Computed values

Calculations on pyrite-type manganese diselenide with SCAN yield a volume of 22 Å³/atom. Experiment gives it a volume of 22.02 Å³/atom (diffraction).
Calculations on SrMn₂As₂ (#164) with BLYP yield a volume of 24 Å³/atom.
Calculations on scandium aluminate perovskite (#62) with DFT-LDA yield a volume of 9 Å³/atom. In the lab, ScAlO3 (Pnma) shows a volume of 9.30 Å³/atom (diffraction).
Calculations on Pb₄(BO₃)₂(SO₄) (#14) with r²SCAN+D3 yield a volume of 14 Å³/atom. When it is measured, the volume is 14.55 Å³/atom (294 K, diffraction).